First-principles data

[WC] CrNbS4, sheet: DOS within ~0.4 eV of EF = 0.392 states/eV per atom, largest single-site spin moment (m_max) = 2.296 Bohr magnetons
[PBE] TaVC2 (space group P4/mmm): K0 = 308 GPa
[PBE] Ga2AlPAs2 (space group Imm2): cell parameter a = 4.005 Å, lattice constant b = 12.02 Å, c-axis lattice parameter = 5.662 Å, mass per unit volume = 4.233 g/cm3, mean distance to the closest neighbouring atom = 2.424 Å
[PBEsol] WMoIrCoCu4 (space group Amm2), biaxial ε∥ = -0.5%, (001) plane: DOS within ~0.2 eV of EF = 0.968 states/eV per atom, strain energy = 0.657 meV atom⁻¹, mean in-plane normal stress in the tension-positive convention = -1.556 GPa
[vdW-DF2] In7AlP3Sb5 (space group P3m1), biaxial ε∥ = +0.8%, (0001) plane: atomic volume = 35.7 Å³/atom
[r2SCAN+rVV10] GeSi3O8 (space group Cmmm): theoretical lowest direct bandgap = 4.321 eV
[PBE] Al5P3As2 (space group Imm2): hole conductivity effective mass (directional harmonic mean) = 0.413 mₑ
[rev-vdW-DF2] TiTaNbC3 (space group P-3m1), ordered, space group P-3m1, 0% unlike pairs: atomic volume = 10.9 Å³/atom
[PBEsol] Hg6Si2O7 (space group C2/m): effective mass of electrons = 0.44 mₑ
[PBE] alpha-AlF3 (space group R-3c) (remark: doubtful): cell parameter a = 5.085 Å; vs observed: a = 4.931, c = 12.446 Å (powder X-ray diffraction)
[PBEsol] Mn2Sb (space group P4/nmm) (remark: not the ground state; doubtful): electron spin polarization in an energy window around EF = -11.15 %
[MACE-MPA-0 (machine-learned potential)] Hf3Zr2N5 (space group R-3m): K0 = 263 GPa